Simulation summary

PdGe in P213, at 10 GPa by optB88-vdW => wavenumber of the lowest-lying optical phonon at the Brillouin zone centre (negative if imaginary) 64.92 cm^-1
tetragonal NaAgCdSiTe4 in #82, keeping the NaAgZnSiTe4 lattice by GGA-PBEsol (remark: without LO-TO splitting) => highest phonon wavenumber at q = 0 (without LO–TO splitting) 365 cm^-1
tetragonal In2NBi in #129 by GGA-PBEsol => calculated density 8.751 g cm⁻³, average nearest-neighbour interatomic distance 2.449 angstrom, unit-cell parameter a 4.449 angstrom, cell length c 8.679 angstrom, average In-site bond length (first coordination sphere) 2.281 angstrom
Cd3ZnS2Te2 in R3m by r²SCAN => volume 28 Å³/atom
cubic Pt7Cu in #225 by PET-OMat-S (machine-learned potential) (remark: without LO-TO splitting) => highest phonon wavenumber at q = 0 (without LO–TO splitting) 196 cm^-1
A15 Fe in #223, biaxial ε_∥ = +2.4%, (001) plane by r²SCAN => volume 12 Å³/atom; vs lab value: unstrained Fe (Im-3m): volume 11.84 Å³/atom (diffraction)
HfRuTe in F-43m by PET-MAD-S 1.6 (machine-learned potential) => Hill-averaged shear modulus G_H 51.78 GPa, isotropic Young's modulus in the Voigt–Reuss–Hill (VRH) scheme 138.6 GPa, C11 228.4 GPa, C12 100.2 GPa, C44 44.87 GPa, Poisson's ratio (Hill) 0.338
orthorhombic CaHP in #62 by r²SCAN (remark: doubtful) => relative permittivity ε_r (electronic contribution, averaged over directions) 6.547, mean long-wavelength refractive index 2.559